Calculated properties

At the DFT-PBEsol level, fcc Ag (at 3 gigapascals) shows a bulk modulus B of 138 GPa. In experiments on Ag (Fm-3m) at ambient pressure, the bulk modulus is 103.6 GPa (single crystal, from (C11+2C12)/3, ultrasonic). At the DFT-PBEsol level, Y3MgTl2 (#164) shows a bulk modulus B of 60 GPa. At the DFT-PBEsol level, α-NiS shows a bulk modulus B of 160 GPa. Experiment gives NiS (P63/mmc) a bulk modulus of 156 GPa (NiAs type, isothermal, powder XRD). According to DFT-PBEsol, AlB2-type YB2 (#191) has a bulk modulus B of 173 GPa. At the DFT (r2SCAN) level, HfMoN2 (#187) shows a bulk modulus B of 303 GPa. At the DFT-PBEsol level, AlBAs2 (#115) (ε_[100] = -0.5%, uniaxial) shows a bulk modulus B of 97 GPa. At the PET-OMAD-S (machine-learned potential) level, Pt2Al3 (#164) shows a bulk modulus B of 152 GPa. According to rev-vdW-DF2, SiC (#187) (biaxial ε∥ = -0.5%, (0001) plane) has a bulk modulus B of 98 GPa. In experiments on unstrained SiC (3C zinc blende, F-43m), the bulk modulus is 237 GPa (powder XRD in diamond anvil cell). At the PET-OMAD-S (machine-learned potential) level, TaIrCo2 (#123) shows a bulk modulus B of 282 GPa. At the DFT-PBEsol level, CsAu (#221) (biaxial ε∥ = -1.2%, (110) plane) shows a bulk modulus B of 17 GPa. At the MACE-MPA-0 (machine-learned potential) level, RuIr (#123) (at the lattice parameters of NbIr) shows a bulk modulus B of 164 GPa. According to DFT-PBEsol, fcc Pt has a bulk modulus B of 289 GPa. In the lab, it shows a bulk modulus of 276 GPa (fcc).